{"compound": "HfSiO4", "space_group": "I41/amd", "observed": "volume = 10.73 Å³/atom (diffraction)", "method": "r2SCAN", "mean atomic volume [Å3/atom]": 10.8}
{"compound": "Au2Ba3Sn3", "space_group": "Cmcm", "method": "r2SCAN", "mean atomic volume [Å3/atom]": 33.7}
{"compound": "HgS2Zr", "space_group": "P-3m1", "method": "rev-vdW-DF2", "mean atomic volume [Å3/atom]": 25.9}
{"compound": "GeV2O7", "space_group": "Pa-3", "method": "r2SCAN", "mean atomic volume [Å3/atom]": 14.6}
{"compound": "Ba3NSn", "space_group": "P2_1/c", "method": "HSE06", "mean atomic volume [Å3/atom]": 33.9}
{"compound": "CRhV2", "space_group": "P6_3/mmc", "method": "r2SCAN", "mean atomic volume [Å3/atom]": 11.4}
{"compound": "AgNbS2", "space_group": "P6_3mc", "method": "r2SCAN+rVV10", "mean atomic volume [Å3/atom]": 18.1}
{"compound": "NdCu2Ge2", "space_group": "I4/mmm", "method": "r2SCAN", "mean atomic volume [Å3/atom]": 17.4}
{"compound": "CuHgISe", "space_group": "Pna2_1", "method": "r2SCAN+rVV10", "mean atomic volume [Å3/atom]": 27.6}
{"compound": "Zr4Ga2S", "space_group": "Pbam", "method": "r2SCAN", "mean atomic volume [Å3/atom]": 20.8}
{"compound": "BeCu2SnTe4", "space_group": "I-4", "method": "r2SCAN", "mean atomic volume [Å3/atom]": 27.1}
{"compound": "NTiZr", "space_group": "I4_1md", "method": "r2SCAN", "mean atomic volume [Å3/atom]": 14.6}
{"compound": "GaNbO6Sr2", "space_group": "I4/m", "method": "r2SCAN", "mean atomic volume [Å3/atom]": 12.3}
{"compound": "MoTe2", "space_group": "R3m", "observed": "MoTe2 (P63/mmc): volume = 24.96 Å³/atom (diffraction)", "method": "HSE06+D3", "mean atomic volume [Å3/atom]": 23.1}
{"compound": "CaCu2O4Ra", "space_group": "P4/mmm", "method": "r2SCAN+U", "mean atomic volume [Å3/atom]": 13.8}
{"compound": "CHfZr", "space_group": "Imma", "method": "r2SCAN", "mean atomic volume [Å3/atom]": 16.9}
{"compound": "Zr3As", "space_group": "P42/n", "method": "r2SCAN", "mean atomic volume [Å3/atom]": 20.8}
{"compound": "RhO2", "space_group": "P42/mnm", "method": "r2SCAN", "mean atomic volume [Å3/atom]": 10.4}
{"compound": "antiperovskite CInTi3", "space_group": "Pm-3m", "method": "r2SCAN", "mean atomic volume [Å3/atom]": 15.2}
{"compound": "CdCu2O4", "space_group": "I4_1/a", "method": "r2SCAN+U+rVV10", "mean atomic volume [Å3/atom]": 10.5}
{"compound": "Ca2Sc2Sn2O", "space_group": "I4/mmm", "method": "r2SCAN", "mean atomic volume [Å3/atom]": 23.1}
{"compound": "CoFeO5P", "space_group": "Pnma", "observed": "volume = 10.90 Å³/atom (diffraction)", "method": "r2SCAN+U", "mean atomic volume [Å3/atom]": 11.0}
{"compound": "Ag2Sn2Sr", "space_group": "I4/mmm", "observed": "volume = 25.58 Å³/atom (diffraction)", "method": "r2SCAN", "mean atomic volume [Å3/atom]": 25.7}
{"compound": "As3Se2", "space_group": "R-3m", "method": "r2SCAN+D4", "mean atomic volume [Å3/atom]": 22.7}